Simulation summary

According to r2SCAN, B2 NiAl [Pm-3m] (at 5 GPa) has a DOS within ~0.2 eV of EF of 0.390 states/eV per atom, an average vF of 7.662 10⁵ m/s and a melting temperature of 2292 K. Experimentally, NiAl (Pm-3m) at ambient pressure has a melting point of 1955 K (differential thermal analysis). At the r2SCAN level, face-centered cubic Co (+1.5% uniaxial strain along [111], other dimensions held) shows a DOS within ~0.2 eV of EF of 0.650 states/eV per atom, an average vF of 5.493 10⁵ m/s, a spin polarization near the Fermi level of -61.77 % and a largest single-site spin moment (m_max) of 2.024 μB. Experiment gives Co (cubic close-packed (fcc), nanocrystalline, Fm-3m) an ordered moment of 1.8 μB (film, 21.6 nm, for Co, 300 K, SQUID magnetometry). According to r²SCAN+rVV10, CuSe [#129] has a DOS within ~0.2 eV of EF of 0.668 states/eV per atom and an average vF of 4.538 10⁵ m/s. At the LDA level, Cu2MnGaSe4 [I-4] (+1% uniaxial strain along [001]) shows a DOS within ~0.2 eV of EF of 0.309 states/eV per atom, a spin polarization near the Fermi level of 99.88 % and a largest single-site spin moment (m_max) of 4.212 μB. At the optB86b-vdW level, SnGaCo₃Mn₃ [#99] shows a DOS within ~0.2 eV of EF of 1.064 states/eV per atom, a spin polarization near the Fermi level of -7.58 % and a largest single-site spin moment (m_max) of 2.669 μB. At the PBEsol level, YSi [#221] shows a DOS within ~0.2 eV of EF of 1.047 states/eV per atom and an average vF of 4.355 10⁵ m/s. According to PBEsol, HgNaH₃ [#221] has a DOS within ~0.2 eV of EF of 0.114 states/eV per atom. At the PBEsol level, Zn₃Mn₂VTi₂ [#38] (remark: doubtful) shows a DOS within ~0.2 eV of EF of 0.763 states/eV per atom, a spin polarization near the Fermi level of 16.22 % and a largest single-site spin moment (m_max) of 2.187 μB. According to WC, IrPtGeSi [#6] has a DOS within ~0.2 eV of EF of 0.153 states/eV per atom. At the rSCAN level, Hf2Ta2NbC5 [R-3m] (+1% biaxial strain in the (0001) plane) shows a DOS within ~0.2 eV of EF of 0.240 states/eV per atom. According to PBE, Zr₂Si₃C₃Sn₂ [#156] (at 2 GPa) has a DOS within ~0.2 eV of EF of 0.519 states/eV per atom. At the PBE level, Au₂InSb [#187] shows a DOS within ~0.2 eV of EF of 0.361 states/eV per atom, an average vF of 9.379 10⁵ m/s, a free-carrier plasma energy averaged over all directions of 6.282 eV, an in-plane Drude plasma frequency of 6.579 eV, a Drude plasma frequency for light polarized along c of 5.643 eV and an orientation-averaged ρλ product of 12.81 10⁻¹⁶ Ω m². According to WC, CdNa [#59] (+2.4% uniaxial strain along [100]) has a DOS within ~0.2 eV of EF of 0.401 states/eV per atom, an energy relative to the unstrained structure of 1.829 meV per atom and a uniaxial stress (+ tensile, − compressive) of 0.867 GPa. At the PBEsol level, a two-dimensional crystal of TiHfSe₂Te₂ shows a DOS within ~0.2 eV of EF of 0.312 states/eV per atom. At the RPBE level, WAg [Pm-3m] shows a DOS within ~0.2 eV of EF of 1.314 states/eV per atom and an average vF of 3.562 10⁵ m/s. At the optB88-vdW level, NbTiMoN3 [Amm2] (+1.6% biaxial strain in the (001) plane) shows a DOS within ~0.2 eV of EF of 0.114 states/eV per atom, an energy relative to the unstrained structure of 11.71 meV per atom and an average in-plane normal stress (+ tensile, − compressive) of 11.14 GPa. At the r²SCAN+rVV10 level, MoGeSi [#107] (+1.2% biaxial strain in the (110) plane) shows a DOS within ~0.2 eV of EF of 0.097 states/eV per atom. At the revPBE level, AgPtMo₂ [#25] (-2.4% uniaxial strain along [010]) shows a DOS within ~0.2 eV of EF of 0.548 states/eV per atom. According to PBE, Bi₂Na₃ [#15] (remark: doubtful) has a DOS within ~0.2 eV of EF of 0.293 states/eV per atom. According to r2SCAN, BaFe2PbO6 [P4/mmm] (-0.8% biaxial strain in the (001) plane) (remark: doubtful) has a DOS within ~0.2 eV of EF of 0.178 states/eV per atom and a spin polarization near the Fermi level of 21.66 %. According to r2SCAN, rutile WO₂ [#136] has a DOS within ~0.2 eV of EF of 0.259 states/eV per atom. At the SCAN level, NbRu [Cmmm] shows a DOS within ~0.2 eV of EF of 1.134 states/eV per atom and an average vF of 4.748 10⁵ m/s. At the PBE+D3(BJ) level, SnZnN₂ [#187] shows a DOS within ~0.2 eV of EF of 0.262 states/eV per atom and an average vF of 2.861 10⁵ m/s. At the LDA level, Ni₃Co [#194] shows a DOS within ~0.2 eV of EF of 1.560 states/eV per atom, a spin polarization near the Fermi level of -77.17 % and a largest single-site spin moment (m_max) of 1.678 μB. Experimentally, Ni3Co (alloy, Fm-3m) has an ordered moment of 1.9 μB (for Co, neutron diffuse scattering). At the PBEsol level, InNiPd [#129] shows a DOS within ~0.2 eV of EF of 0.568 states/eV per atom, a free-carrier plasma energy averaged over all directions of 5.398 eV, an in-plane Drude plasma frequency of 5.232 eV, a Drude plasma frequency for light polarized along c of 5.715 eV, an orientation-averaged ρλ product of 9.804 10⁻¹⁶ Ω m² and a ρ0λ within the basal plane of 10.27 10⁻¹⁶ Ω m². At the revPBE level, ordered Sn₀.₂₅Si₀.₇₅ [#115] (on the lattice of GeSi3) (remark: doubtful) shows a DOS within ~0.2 eV of EF of 0.022 states/eV per atom. At the LDA+SOC level, Sn₂HgPb₂Te₅ [#99] shows a DOS within ~0.2 eV of EF of 0.353 states/eV per atom. According to rSCAN, WRb₂Cl₆ [#225] has a DOS within ~0.2 eV of EF of 1.232 states/eV per atom. At the r2SCAN level, AuInSe2 [P3m1] shows a DOS within ~0.2 eV of EF of 0.171 states/eV per atom. According to PBE, ordered Mg₀.₅Zn₂.₅Bi₂ [#111] (remark: doubtful) has a DOS within ~0.2 eV of EF of 0.273 states/eV per atom. At the PW91 level, CoTa [#221] (remark: not the ground state) shows a DOS within ~0.2 eV of EF of 1.029 states/eV per atom, an average vF of 2.725 10⁵ m/s, a spin polarization near the Fermi level of 3.26 % and a largest single-site spin moment (m_max) of 1.317 μB. At the LAK level, SrCdSn2 [Amm2] shows a DOS within ~0.2 eV of EF of 0.351 states/eV per atom and an average vF of 7.433 10⁵ m/s.